- ScInAl2N4 in P3m1: WC computed smallest valence-to-conduction band gap at the same k-point 1.553 eV
- ordered Hf0.5Zr0.5O2 in #115: WC computed smallest valence-to-conduction band gap at the same k-point 4.341 eV
- theta-Al2O3: GW (G0W0 from PBEsol) computed smallest valence-to-conduction band gap at the same k-point 7.342 eV; vs experiment: Al2O3 (sapphire, R-3c): band gap = 9.0 eV
- BiSbSnTe4, free-standing 2D crystal, in-plane strain: +2%, biaxial: GGA-PBEsol computed smallest valence-to-conduction band gap at the same k-point 0.761 eV
- InP, sheared by +1.2% between the [110] and [001] axes: GW (G0W0 from PBE) computed smallest valence-to-conduction band gap at the same k-point 0.987 eV; vs experiment: unstrained InP (sphalerite, F-43m): band gap = 1.35 eV (at Γ)
- wurtzite GaP: DFT-LDA computed smallest valence-to-conduction band gap at the same k-point 1.270 eV; vs experiment: GaP (wurtzite, P63mc): band gap = 2.13 eV (nanostructure, 4 K)
- AlN in #194: revPBE+D3(BJ) computed smallest valence-to-conduction band gap at the same k-point 5.404 eV; vs experiment: AlN (F-43m): smallest direct gap = 5.93 eV (film, spectroscopic ellipsometry)
- rutile TiO2 in P42/mnm: r2SCAN+rVV10 computed smallest valence-to-conduction band gap at the same k-point 2.185 eV; vs experiment: smallest direct gap = 3.2 eV (rutile)
- ordered In0.4Ga0.6P0.2As0.8 in #160: HSE computed smallest valence-to-conduction band gap at the same k-point 0.826 eV
- Al4P3As in Cm: PBE0@PBE computed smallest valence-to-conduction band gap at the same k-point 3.088 eV
- As2Ga3P in #119: r²SCAN computed smallest valence-to-conduction band gap at the same k-point 1.350 eV
- AgCuS4Sc2 in #82: r²SCAN computed smallest valence-to-conduction band gap at the same k-point 1.780 eV
- ZrSSe, sheet, +1.5% biaxial strain in its plane: GLLB-SC computed smallest valence-to-conduction band gap at the same k-point 2.478 eV
- ordered W0.75Mo0.25Se1.5Te0.5 in #25, uniaxial strain ε = -1% along [001]: PBE+D3(BJ) computed smallest valence-to-conduction band gap at the same k-point 0.848 eV
- YAlO3 in R-3c: GW (G0W0 from PBEsol) computed smallest valence-to-conduction band gap at the same k-point 7.280 eV
- SiO2 in Ima2, +2% biaxial strain in the (001) plane: HSEsol computed smallest valence-to-conduction band gap at the same k-point 7.344 eV; vs experiment: unstrained SiO2 (P42/mnm): optical gap = 8.75 eV (single crystal, 290 K, optical absorption threshold)
- Hf3ZrO8 in P-4m2, on the lattice of Hf3TiO8: GGA-PBE computed smallest valence-to-conduction band gap at the same k-point 4.569 eV
- InLi2O4Y in #119: HSEsol computed smallest valence-to-conduction band gap at the same k-point 4.565 eV
- O4Te3 in #47, at 4 GPa: PBE+D3(BJ) computed smallest valence-to-conduction band gap at the same k-point 0.542 eV
- HgP4 in #92, at the lattice parameters of ZnP4: DFT-LDA computed smallest valence-to-conduction band gap at the same k-point 0.665 eV
- MgZnSi2N4 in Pc, +2.4% uniaxial strain along [010]: vdW-DF2 computed smallest valence-to-conduction band gap at the same k-point 4.243 eV
- tetragonal BaTiO3 in P4mm, -1% biaxial strain in the (100) plane: PBE0 computed smallest valence-to-conduction band gap at the same k-point 4.466 eV; vs experiment: unstrained BaTiO3 (P4mm): smallest direct gap = 3.05 eV (298 K, optical absorption)
- In6WO12 in R-3, +0.75% biaxial strain in the (0001) plane: HSE06@PBE computed smallest valence-to-conduction band gap at the same k-point 3.703 eV
- TaBiV2O10 in Pm, at 6 GPa: PBE0 computed smallest valence-to-conduction band gap at the same k-point 2.832 eV
- CuNaSe in #129, uniaxial strain ε = +1% along [110]: HSE computed smallest valence-to-conduction band gap at the same k-point 1.252 eV
- Sb2Se3, free-standing 2D crystal, in-plane strain: +2%, biaxial: PBEsol+D3 computed smallest valence-to-conduction band gap at the same k-point 0.772 eV
- CuInS2 in #122, at the lattice parameters of CuGaS2: PW91 computed smallest valence-to-conduction band gap at the same k-point 0.268 eV; vs experiment: unstrained CuInS2 (chalcopyrite, I-42d): band gap = 1.5 eV (298 K)
- OZn in #216: GGA-PBEsol computed smallest valence-to-conduction band gap at the same k-point 0.590 eV; vs experiment: band gap = 3.27 eV (zinc blende)
- AlBN2 in #156, ε = -3% along [11-20], all other strain components zero: GW (G0W0 from PBE) computed smallest valence-to-conduction band gap at the same k-point 6.662 eV
- YInN2 in P4/nmm: HSE06@PBE computed smallest valence-to-conduction band gap at the same k-point 1.861 eV
- PbFCl-type ClFSr: GGA-PBE computed smallest valence-to-conduction band gap at the same k-point 5.929 eV
- ordered Al0.5Ga0.5N in #156, under biaxial strain of -2% in the (11-20) plane: GW (G0W0 from PBE) computed smallest valence-to-conduction band gap at the same k-point 4.484 eV